Computed values

Calculations on La2Sb [No. 139] with PET-OMat-S (machine-learned potential) yield a cell volume per atom of 32.9 Å³ per atom. In the lab, it shows a volume of 32.32 Å³/atom (diffraction). With PET-OMat-S (machine-learned potential), we obtain for RuCo2NiSi8 [No. 160] (biaxial ε∥ = +2.25%, (0001) plane) a strain energy of 7.567 meV atom⁻¹ and an average in-plane stress (tensile positive) of 4.285 GPa. With r2SCAN, we obtain for antifluorite magnesium silicide an isotropic Poisson ratio (VRH) of 0.161, a longitudinal wave speed cL in a polycrystal of 7.982 km s⁻¹, an isotropic aggregate VS of 5.074 km s⁻¹ and a θD^el of 600.9 K. In experiments on Mg2Si (Fm-3m), the Poisson's ratio is 0.18 and the Debye temperature is 450 K. Calculations on AlBNAs [No. 160] with r2SCAN+D3(BJ) yield a conduction-band effective mass of 0.35 m₀. With PBE+SOC, we obtain for a two-dimensional (2D) nanosheet of SbNbC2 (-2.4% in-plane uniaxial strain perpendicular to the shortest lattice vector) a conduction-band effective mass of 0.24 m₀. Calculations on LiFeN [P63mc] with HSE06 yield a calculated Eg^dir of 1.514 eV. Calculations on FePtPdNi [No. 47] with PBE yield a DOS within ~0.2 eV of EF of 0.838 states/eV per atom, an average vF of 3.046 10⁵ m/s, a degree of spin polarisation around EF of -57.42 % and a largest atomic spin magnetic moment of 3.153 μ_B. Calculations on cerium monosilicide [No. 62] (uniaxial strain ∥ [010]: -1%) with PBE yield a d_max from Ce to its first coordination shell of 3.219 Å and an average transverse strain of 0.266 %. Calculations on Y5GaN6 [P-6m2] with PET-OMAD-S (machine-learned potential) yield a cell volume per atom of 16.0 Å³ per atom. With SevenNet-0 (machine-learned potential), we obtain for HfZrCN [No. 10] (initial structure: P2/m, variant 1) a cell volume per atom of 12.4 Å³ per atom. With PBE, we obtain for B2 CuTi [No. 221] a cell volume per atom of 14.6 Å³ per atom. Experimentally, CuTi (P4/mmm) has a volume of 14.08 Å³/atom (diffraction). Calculations on InAlB2N4 [No. 156] with r2SCAN+rVV10 yield a DOS within ~0.2 eV of EF of 0.268 states/eV per atom. With PBEsol, we obtain for Bi4AsO4Br [No. 12] (pressurized to 1 GPa) a cell volume per atom of 19.3 Å³ per atom. Calculations on In3N2As [No. 44] (biaxial ε∥ = -1%, (001) plane) with SevenNet-l3i5 (machine-learned potential) yield a cell volume per atom of 19.5 Å³ per atom. Calculations on 2H-tin disulfide (shear strain of +0.75% between the [11-20] and [0001] directions) with MACE-MPA-0+D3(BJ) (machine-learned potential) yield a lowest zone-center optical phonon frequency (negative if imaginary) of 200.1 1/cm. Calculations on In8SeSTe6 [Cmm2] (+1% uniaxial strain along [001]) with PBE0 yield a calculated Eg^dir of 1.155 eV.